La₂Se₂HF [P6̄m2, no. 187] by LDA (remark: without LO-TO splitting) → maximum zone-center phonon frequency (no LO-TO splitting) 984 cm⁻¹
La2Ru3CoAl4 [P-4m2] by GGA-PBEsol (remark: without LO-TO splitting) → maximum zone-center phonon frequency (no LO-TO splitting) 388 cm⁻¹
AlZnSbO [P4/nmm, no. 129] by MACE-MPA-0 (machine-learned potential) (remark: without LO-TO splitting) → maximum zone-center phonon frequency (no LO-TO splitting) 546 cm⁻¹
MnCdAl₂ [I4/mmm, no. 139] by LDA (remark: not the ground state; without LO-TO splitting) → maximum zone-center phonon frequency (no LO-TO splitting) 347 cm⁻¹
CoNi₅ [P4/mmm, no. 123] by MEAM (force field) (remark: without LO-TO splitting) → maximum zone-center phonon frequency (no LO-TO splitting) 319 cm⁻¹
Zn₂HfSiO₆ [R3, no. 146] by GGA-PBEsol (remark: without LO-TO splitting) → maximum zone-center phonon frequency (no LO-TO splitting) 789 cm⁻¹
TiVIr₆ [P6̄m2, no. 187] by GGA-PBEsol (remark: without LO-TO splitting) → maximum zone-center phonon frequency (no LO-TO splitting) 263 cm⁻¹
phenanthrene (C₁₄H₁₀), at a pressure of 3 GPa by HSE06+D3(BJ) (remark: without LO-TO splitting) → maximum zone-center phonon frequency (no LO-TO splitting) 3276 cm⁻¹ [experiment: C14H10 (P21) at ambient pressure: highest zone-centre phonon 3088 cm⁻¹ (295 K, Raman scattering)]
LiNa₂VSe₄ [I4̄2m, no. 121] by PET-OMat-S+D3(BJ) (machine-learned potential) (remark: without LO-TO splitting) → maximum zone-center phonon frequency (no LO-TO splitting) 367 cm⁻¹
C15 ZrCo₂, +1% (001) biaxial strain by GGA-PBEsol (remark: without LO-TO splitting) → maximum zone-center phonon frequency (no LO-TO splitting) 305 cm⁻¹
UHg₂ [P6/mmm, no. 191], +3.6% biaxial strain in (0001), no Poisson relaxation by GGA-PBEsol (remark: without LO-TO splitting) → maximum zone-center phonon frequency (no LO-TO splitting) 96 cm⁻¹
CsLi₂Br₃ [P4̄m2, no. 115] by AM05 (remark: without LO-TO splitting) → maximum zone-center phonon frequency (no LO-TO splitting) 368 cm⁻¹
Au₂AgCu₂In [P6̄m2, no. 187] by SevenNet-l3i5 (machine-learned potential) (remark: without LO-TO splitting) → maximum zone-center phonon frequency (no LO-TO splitting) 168 cm⁻¹
MgSn2ZnTe4 [Pmm2] by PET-OMAD-S (machine-learned potential) (remark: without LO-TO splitting) → maximum zone-center phonon frequency (no LO-TO splitting) 255 cm⁻¹
Hf₈W [I4/mmm, no. 139] by r²SCAN (remark: without LO-TO splitting) → maximum zone-center phonon frequency (no LO-TO splitting) 150 cm⁻¹
LuYIn6 [P4/mmm] by PET-OMAD-S (machine-learned potential) (remark: without LO-TO splitting) → maximum zone-center phonon frequency (no LO-TO splitting) 160 cm⁻¹
Pd₄NiCoSn₂ [Pmmm, no. 47] by SevenNet-0 (machine-learned potential) (remark: without LO-TO splitting) → maximum zone-center phonon frequency (no LO-TO splitting) 188 cm⁻¹
YRu [R3̄m, no. 166] by GGA-PBEsol (remark: without LO-TO splitting) → maximum zone-center phonon frequency (no LO-TO splitting) 188 cm⁻¹
PuAsTe [P4/nmm, no. 129] by SevenNet-l3i5 (machine-learned potential) (remark: doubtful: it relaxed to a cell whose proportions differ from the given one's by over 8%; without LO-TO splitting) → maximum zone-center phonon frequency (no LO-TO splitting) 173 cm⁻¹
Zr₂CuGa₃ [R3̄m, no. 166] by PET-OMat-S (machine-learned potential) (remark: without LO-TO splitting) → maximum zone-center phonon frequency (no LO-TO splitting) 283 cm⁻¹
Co₃Cu₂In [C2/m, no. 12] by SevenNet-0 (machine-learned potential) (remark: without LO-TO splitting) → maximum zone-center phonon frequency (no LO-TO splitting) 234 cm⁻¹
Bi2CF2 [P-3m1] by SevenNet-0 (machine-learned potential) (remark: without LO-TO splitting) → maximum zone-center phonon frequency (no LO-TO splitting) 422 cm⁻¹
BaKBiTe3 [P21/m] by PET-MAD-S 1.6 (machine-learned potential) (remark: without LO-TO splitting) → maximum zone-center phonon frequency (no LO-TO splitting) 133 cm⁻¹
RhPdIn2 [Fm-3m] by HSE (remark: without LO-TO splitting) → maximum zone-center phonon frequency (no LO-TO splitting) 155 cm⁻¹
C₅H₁₀F₆N₂O₄Se₂ [P2₁/c, no. 14] by SevenNet-0+D3(BJ) (machine-learned potential) (remark: without LO-TO splitting) → maximum zone-center phonon frequency (no LO-TO splitting) 3215 cm⁻¹
LiIn₅S₄Se₄ [P4̄2m, no. 111] by GGA-PBEsol (remark: without LO-TO splitting) → maximum zone-center phonon frequency (no LO-TO splitting) 382 cm⁻¹
Pb₂HgZnSe₄ [Pm, no. 6] by PET-OMat-S (machine-learned potential) (remark: without LO-TO splitting) → maximum zone-center phonon frequency (no LO-TO splitting) 187 cm⁻¹
MgSn₄Te₅ [I4/m, no. 87] by MACE-MPA-0 (machine-learned potential) (remark: without LO-TO splitting) → maximum zone-center phonon frequency (no LO-TO splitting) 152 cm⁻¹
FeCo3Pt [P21/m] by GGA-PBEsol (remark: without LO-TO splitting) → maximum zone-center phonon frequency (no LO-TO splitting) 271 cm⁻¹
BaCu₂InS₄ [I4̄2m, no. 121] by SevenNet-0 (machine-learned potential) (remark: without LO-TO splitting) → maximum zone-center phonon frequency (no LO-TO splitting) 292 cm⁻¹
Co2Ni2AgAl5 [P2/m] by SevenNet-l3i5 (machine-learned potential) (remark: without LO-TO splitting) → maximum zone-center phonon frequency (no LO-TO splitting) 355 cm⁻¹
In₂GaN₃ [P4̄m2, no. 115] by PET-OMAD-S+D3(BJ) (machine-learned potential) (remark: without LO-TO splitting) → maximum zone-center phonon frequency (no LO-TO splitting) 629 cm⁻¹